DFT results

According to PBE, tetragonal zirconium(IV) oxide (-1.5% biaxial strain in the (001) plane) has a V/N of 11.3 Å³ per atom. As measured, unstrained ZrO2 (P42/nmc) has a volume of 11.16 Å³/atom (diffraction).